Simulation summary

Within DFT (PBEsol), HfVF6 (space group Fm-3m, no. 225) is found to have a theoretical largest energy gap near the Fermi level of 1.458 eV and a theoretical energy gap between occupied and unoccupied states of 1.458 eV.
Mg3Ir2Cu (space group Cmmm, no. 65) was studied in PET-MAD-S 1.6 (machine-learned potential), where its lowest q = 0 optical phonon frequency ν_opt (minus sign if imaginary) equals 59.58 cm⁻¹.
Within DFT (PBEsol), the (0 0 1) surface plane of CrB-type yttrium monosilicide (space group Cmcm, no. 63) (11.4 Å film) is found to have a density of electronic states g(E) within roughly 0.2 eV on either side of the Fermi level of 0.562 states/eV per atom.
The neutral point defect Vac_Te (site 1 of 4) in CdZn3Te4 (space group R3m, no. 160) (32-atom cell) was studied in r2SCAN meta-GGA, where its theoretical largest energy gap near the Fermi level equals 1.240 eV and its theoretical energy gap between occupied and unoccupied states equals 1.240 eV.
The (0 1 0) surface plane of Sr2FeTaO6 (space group P2_1/c, no. 14) (5.6 Å film) was studied in HSE06 hybrid DFT (remark: not the ground state), where its theoretical Eg equals 3.19 eV. Measurements on Sr2FeTaO6 (alloy, Pnma) find a band gap of 2.08 eV (nanostructure, diffuse reflectance).
Rh2CoCu2Al5 (space group Amm2) was studied in r2SCAN meta-GGA (remark: doubtful), where its mean atomic volume equals 12.8 Å^3/atom.
Within DFT (PBEsol), the (10-11) surface plane of omega-phase titanium (15.9 Å film) is found to have a density of electronic states g(E) within roughly 0.2 eV on either side of the Fermi level of 1.276 states/eV per atom.
Within DFT (PBEsol), the neutral point defect Va_Ti (site 2 of 2) in Ti2VRuO6 (space group R3, no. 146) (40-atom cell) is found to have a density of electronic states g(E) within roughly 0.4 eV on either side of the Fermi level of 0.527 states/eV per atom, a degree of spin polarisation around EF of 61.21 %, a total spin moment per cell of 7.988 μ_B and a largest atomic spin magnetic moment of 1.522 μ_B.
Within SCAN+rVV10, the point defect Bi_S in silver sulfite (space group P2_1/c, no. 14) (1 in 8) is found to have a total spin moment per cell of 1 μ_B and a largest atomic spin magnetic moment of 0.151 μ_B.
Within MACE-MPA-0 (machine-learned potential), the neutral point defect Vac_Ti (site 1 of 2) in Ti3SiO8 (space group P2/m, no. 10) (48-atom cell, from the pure elements) is found to have a defect formation enthalpy ΔHf of 12.77 eV.
The point defect Fe_Se (site 1 of 2) in γ-indium monoselenide (space group R3m, no. 160) (1 in 14) was studied in HSE06 hybrid DFT (remark: doubtful: it includes the strain energy of another functional's geometry), where its ΔE_sub equals 3.85 eV.
Within DFT (PBEsol), the point defect Cd_Al (next to 5 Al, 4 Co and 1 Sc) in ScCo4Al8 (space group Immm, no. 71) (1 in 16) (remark: doubtful: it relaxed to a cell whose proportions differ from the given one's by over 8%) is found to have a density of electronic states g(E) within roughly 0.4 eV on either side of the Fermi level of 0.707 states/eV per atom.
BiI2Br (space group P1, no. 1) was studied in rVV10, where its K0 equals 14 GPa.
Within r2SCAN+rVV10, dizirconium carbide (space group R-3m, no. 166) is found to have a formation energy of -0.76 eV per atom.
Within PET-OMat-S (machine-learned potential), a neutral Hg vacancy in BeHg3Te4 (space group P-43m) (32-atom cell, from the pure elements) is found to have a defect formation enthalpy ΔHf of 1.04 eV.
Within r2SCAN+rVV10, the point defect Co_Zn (site 2 of 5) in zinc sulfide (space group Cm, no. 8) (1 in 15) is found to have a total spin moment per cell of 3 μ_B and a largest atomic spin magnetic moment of 2.413 μ_B.